* CoF4Fe (Cmmm), -2.4% uniaxial deformation along [010]: vdW-DF-C09 (remark: without LO-TO splitting) highest phonon wavenumber at q = 0 (without LO–TO splitting) 477 1/cm
* AsGa2P2Sb (Imm2): PET-MAD-S 1.6 (machine-learned potential) (remark: without LO-TO splitting) highest phonon wavenumber at q = 0 (without LO–TO splitting) 335 1/cm
* N6TaW5 (C2/m): MACE-MPA-0 (machine-learned potential) (remark: without LO-TO splitting) highest phonon wavenumber at q = 0 (without LO–TO splitting) 577 1/cm
* Pt2Rh (P-3m1), ε_biax = +1.5% in the (0001) plane: CHGNet 0.3.0 (machine-learned potential) (remark: without LO-TO splitting) highest phonon wavenumber at q = 0 (without LO–TO splitting) 164 1/cm
* MoTi (Cmmm), +1% [010] uniaxial strain, lateral dimensions fixed: EAM (force field) (remark: doubtful: it relaxed to a cell whose proportions differ from the given one's by over 8%; without LO-TO splitting) highest phonon wavenumber at q = 0 (without LO–TO splitting) 290 1/cm
* rock-salt SrTe (Fm-3m): DFT (PBEsol) (remark: without LO-TO splitting) highest phonon wavenumber at q = 0 (without LO–TO splitting) 119 1/cm
* aluminum nitride, ε_biax = +2.4% in the (0001) plane: DFT (PBEsol) (remark: without LO-TO splitting) highest phonon wavenumber at q = 0 (without LO–TO splitting) 695 1/cm; vs experiment: AlN (F-43m): highest zone-centre phonon = 646 cm⁻¹ (film, infrared spectroscopic ellipsometry)
* BrCa2ClH2 (P4mm): optB88-vdW (remark: without LO-TO splitting) highest phonon wavenumber at q = 0 (without LO–TO splitting) 1033 1/cm